Calculated properties

| compound | space group | functional | volume per atom [Å³/atom] | measured |
|---|---|---|---|---|
| Tm₃Co₆Hg₂ | Im3̄m | DFT (PBE) | 17.2 | - |
| Bi₂Te₃ | R3̄m | MACE-MPA-0+D3(BJ) (machine-learned potential) | 33.9 | volume = 33.87 Å³/atom (diffraction) |